Crystal & Space group & Case & experimental value & Theory & Result \\
\hline
MnCo$_4$Ga$_3$ & R-3m & $\mathrm{Al_{Ga}}$ (14-fold site), site fraction 1/12 & - & PBEsol & density of electronic states g(E) within roughly 0.4 eV on either side of the Fermi level 0.621 states/eV per atom; net spin magnetization integrated over the cell 18.01 μ_B; highest spin magnetic moment among all atomic sites 2.941 μ_B \\
Ba4IrCuZn2 & P-6m2 & - & - & PBEsol & C33 21.44 GPa; C44 3.45 GPa; Poisson's ratio (Hill) 0.338; polycrystalline P-wave velocity 2.278 km/s; isotropic aggregate V$_S$ 1.126 km/s; Debye temperature derived from elastic moduli 115.0 K \\
Fe$_{14}$CoNi & Cmmm & $\mathrm{V_{Fe}}^{0}$ (site 2 of 6), periodic cell with 32 atoms & - & PBEsol & density of electronic states g(E) within roughly 0.4 eV on either side of the Fermi level 0.999 states/eV per atom; near-E$_F$ spin polarization 3.19 %; net spin magnetization integrated over the cell 67.49 μ_B; highest spin magnetic moment among all atomic sites 2.563 μ_B \\
Cd$_4$ZnO$_5$(11-20) & R3m & 7.0 Å thick film & Cd0.8Zn0.2O (alloy, Fm-3m): optical gap 2.52 eV (film, Optical gap) & HISS & calculated electronic band gap 2.6 eV \\
K2MnH6 & Fm-3m & (110) facet, t_film = 5.7 Å & - & MS0 & net spin moment 0.3 Bohr magnetons per atom \\
2H delafossite cuprous aluminate & - & $\mathrm{Te_{Al}}$, site fraction 1/8 & - & PBEsol & substitution energy 10.3 eV \\
RhNi2Al3 & P4/mmm & Li substituting for Ni, 1 in 8 & - & r2SCAN+rVV10 & density of electronic states g(E) within roughly 0.4 eV on either side of the Fermi level 0.357 states/eV per atom \\
silicon carbide & P3m1 & $\mathrm{N_{C}}$ (site 5 of 5), site fraction 1/20 & undoped SiC (hexagonal, P63mc): band gap 3.26 eV & TM & calculated largest eigenvalue gap in the neighborhood of the Fermi level 1.562 eV; calculated E$_{LUMO}$ − E$_{HOMO}$ 0.000 eV \\
Rh$_5$Zn(101) & P4/mmm & 7.8 Å thick film & - & SevenNet-0 (machine-learned potential) & surface energy 1.9 J/m2 \\
Cu$_2$SbTe$_3$ & Cc & $\mathrm{Co_{Cu}}$ (site 1 of 2), site fraction 1/12 & - & PBEsol & substitution energy 0.2 eV \\
Pb$_3$Ga$_3$Ge$_2$SbO$_{14}$ & P321 & $\mathrm{Cu_{Pb}}$, site fraction 1/6 & - & r2SCAN & substitution energy 2.6 eV \\
In$_3$AsS$_2$ & Immm & - & - & PBEsol & density of electronic states g(E) within roughly 0.4 eV on either side of the Fermi level 0.261 states/eV per atom \\